* PbMg5S3Se3 [Cm]: PET-MAD-S 1.6+D3(BJ) (machine-learned potential) volume per atom 25.8 Å^3/atom
* ordered Ta0.25Nb0.75O2 [Pmmm], -1% isotropic strain within the (010) plane: DFT-PBE volume per atom 11.8 Å^3/atom
* GaVCGe [R3m]: DFT-PBEsol (remark: doubtful) volume per atom 15.1 Å^3/atom
* FeCo2 intermetallic [C2/m], [001] axis strained uniaxially by +1.5%: SevenNet-0 (machine-learned potential) volume per atom 11.2 Å^3/atom
* WNbP2Br2 [P-6m2], -1.6% isotropic strain within the (0001) plane: rev-vdW-DF2 volume per atom 18.9 Å^3/atom
* ordered Ba0.5Sr0.5TiO3 [P4/mmm], [001] axis strained uniaxially by -0.8%: AM05 volume per atom 12.2 Å^3/atom
* In2Ga2P3As [R3m], +1.5% uniaxial strain along [0001]: MACE-MPA-0 (machine-learned potential) volume per atom 24.6 Å^3/atom
* ZnGeTi2O6 [R3]: PET-MAD-S 1.6 (machine-learned potential) volume per atom 11.0 Å^3/atom
* ordered Cd0.625Hg0.375Te [Pm], Pm chemical order, 50% hetero-pairs: DFT (LDA) volume per atom 33.3 Å^3/atom
* NbC [P63/mmc]: MS2 volume per atom 11.3 Å^3/atom [lab value: NbC (Fm-3m): volume 11.16 Å³/atom (diffraction)]
* InGa2P2Sb [P3m1]: PET-OMAD-S (machine-learned potential) volume per atom 24.3 Å^3/atom
* NbV [Cmmm]: DFT-r2SCAN volume per atom 15.8 Å^3/atom
* ordered MgSn0.5Ge0.5O3 [Cm], -0.5% isotropic strain within the (100) plane: rigid-ion Morse (force field) volume per atom 11.8 Å^3/atom
* ordered HgS0.5Se0.5 [Cm]: Stillinger-Weber (force field) volume per atom 26.6 Å^3/atom
* Zn2GaIn3O8 [R-3m], +2.4% biaxial strain in the (0001) plane: PET-OMat-S (machine-learned potential) volume per atom 13.0 Å^3/atom
* L12 Cu3Au [Pm-3m]: DFT-PBEsol volume per atom 12.8 Å^3/atom [lab value: volume 13.08 Å³/atom (diffraction)]
* CSi3 [P3m1], [0001] axis strained uniaxially by -2.4%: DFT-PBEsol volume per atom 14.4 Å^3/atom
* In3Sb2As [C2221]: DFT (LDA) volume per atom 31.8 Å^3/atom
* Sc2GaAlO6 [R3]: RPBE volume per atom 10.8 Å^3/atom
* Mg2MnVF10 (magnesium manganese vanadium fluoride) [P21/c]: PBE+U volume per atom 13.0 Å^3/atom
* ordered W0.75Mo0.25O3 [P4], -1.5% isotropic strain within the (001) plane: DFT-PBE volume per atom 13.9 Å^3/atom
* SnSi5C6 [C2], +1.6% biaxial strain in the (100) plane: DFT-PBEsol volume per atom 11.4 Å^3/atom
* SnNb2S6 (tin niobium sulfide) [P-3m1]: rev-vdW-DF2 volume per atom 20.4 Å^3/atom
* CrMoN2 (chromium molybdenum nitride) [Pmm2]: DFT-PBE volume per atom 9.2 Å^3/atom
* ordered In0.75Ga0.25Te0.25Se0.75 [P3m1], [0001] axis strained uniaxially by +2%: PET-MAD-S 1.6+D3(BJ) (machine-learned potential) volume per atom 30.1 Å^3/atom
* W2CrMoO12 (tungsten chromium molybdenum oxide) [Imm2], P = 4 GPa: DFT-PBEsol volume per atom 13.2 Å^3/atom
* Mg2Co3O5 [Imm2]: MACE-MPA-0 (machine-learned potential) volume per atom 12.2 Å^3/atom
* titanium nitride, P = 9 GPa: DFT-PBE volume per atom 9.3 Å^3/atom [lab value: TiN (Fm-3m) at ambient pressure: volume 9.51 Å³/atom (diffraction)]
* rhombohedral barium titanate, -1.5% isotropic strain within the (0001) plane: rigid-ion Morse (force field) (remark: doubtful) volume per atom 12.5 Å^3/atom [lab value: unstrained BaTiO3 (R3m): volume 12.84 Å³/atom (diffraction)]
* TiNiSi2 (titanium nickel silicide) [P4/mmm], -2% isotropic strain within the (001) plane: DFT-PBEsol volume per atom 12.2 Å^3/atom
* La2FeAlO6 [R-3], -1% biaxial strain in the (0001) plane: MACE-MPA-0 (machine-learned potential) volume per atom 11.7 Å^3/atom
* TiRuNbN3 (titanium ruthenium niobium nitride) [P3m1]: DFT-r2SCAN volume per atom 10.1 Å^3/atom